Simulation summary

| crystal | space group | method | result | experiment |
|---|---|---|---|---|
| Ba3Sr2Ti5O15 | No. 12 | vdW-DF2 | lattice parameter a 17.168 angstrom; unit-cell edge length b 5.730 angstrom; c-axis length 7.017 angstrom; crystallographic angle β 105.79 deg | - |
| wurtzite InN | P63mc | r2SCAN+rVV10 | lattice parameter a 3.538 angstrom; c-axis length 5.706 angstrom | a = 3.533, c = 5.693 Å (300 K) |
| α-Sm | - | HSE06+D3 | lattice parameter a 3.593 angstrom; c-axis length 25.802 angstrom | a = 3.629, c = 26.207 Å (rhombohedral, ABABCBCAC stacking, 298 K, hexagonal axes) |
| TlAsSe2 | P21/c | vdW-DF2 | lattice parameter a 6.608 angstrom; unit-cell edge length b 25.507 angstrom; c-axis length 13.523 angstrom; crystallographic angle β 110.65 deg | - |
| BaIn2O4 | No. 14 | vdW-DF-cx | lattice parameter a 10.400 angstrom; unit-cell edge length b 5.846 angstrom; c-axis length 14.443 angstrom; crystallographic angle β 109.84 deg | - |
| B2 ScAg | Pm-3m | DFT (PBE) | lattice parameter a 3.438 angstrom | a = 3.412 Å (experimental lattice constant quoted from earlier work) |
| stibnite-type Bi2S3 | - | HSE06+D3 | lattice parameter a 11.036 angstrom; unit-cell edge length b 3.932 angstrom; c-axis length 10.888 angstrom | a = 11.269, b = 3.972, c = 11.129 Å (diffraction, on the paper's own axes) |
| η-Ti4Ni2O | - | optB86b-vdW | lattice parameter a 11.241 angstrom | a = 11.3 Å (E9_3) |
| BGO (Bi4Ge3O12) | - | hybrid DFT (HSE06) | lattice parameter a 10.604 angstrom | a = 10.497 Å (diffraction) |
| NdGaO3 | No. 62 | DFT (PBE) | lattice parameter a 5.619 angstrom; unit-cell edge length b 7.802 angstrom; c-axis length 5.470 angstrom | a = 3.851 Å (perovskite, pseudocubic one-formula cell, on the paper's own axes) |
| Na2In2GeS6 | Cc | vdW-DF3-opt2 | lattice parameter a 12.196 angstrom; unit-cell edge length b 7.774 angstrom; c-axis length 12.335 angstrom; crystallographic angle β 109.17 deg | a = 12.165, b = 7.821, c = 12.236 Å (single crystal, 293 K, single-crystal X-ray diffraction, on the paper's own axes) |
| Ba6Al4(B6O13)(B6O14)(BO3)2 | P-1 | DFT (PBE) | lattice parameter a 7.101 angstrom; unit-cell edge length b 14.089 angstrom; c-axis length 14.858 angstrom; unit cell angle ∠(b, c) 86.83 deg; crystallographic angle β 89.02 deg; γ 84.01 deg | - |